Q: What does TPSS give for Hf3NbSe8 in #12 (remark: doubtful)?
A: The electronic DOS in a window of about ±0.4 eV centered on the Fermi energy is 0.314 states/eV per atom.

Task: estimate the PBEsol result for HfTaN2 in #187.
Answer: a-axis lattice constant 3.015 Å, lattice parameter c 5.511 Å, density ρ 14.82 g/cm³, average nearest-neighbor distance ⟨dNN⟩ 2.207 Å, distance from hafnium to the closest atom in its first coordination shell 2.248 Å and first-shell Hf bond distance (max.) 2.248 Å

Task: estimate the LDA result for rhombohedral LaCuO3.
Answer: volume per atom 11 Å3/atom
Measurements on LaCuO3 (R-3c) find a volume of 11.54 Å³/atom (diffraction).

Q: What does PBE give for NiAs-type PtSb in P63/mmc (-2% biaxial strain in the (11-20) plane)?
A: The volume per atom is 21 Å3/atom.
As measured, unstrained PtSb (P63/mmc) has a volume of 20.20 Å³/atom (diffraction).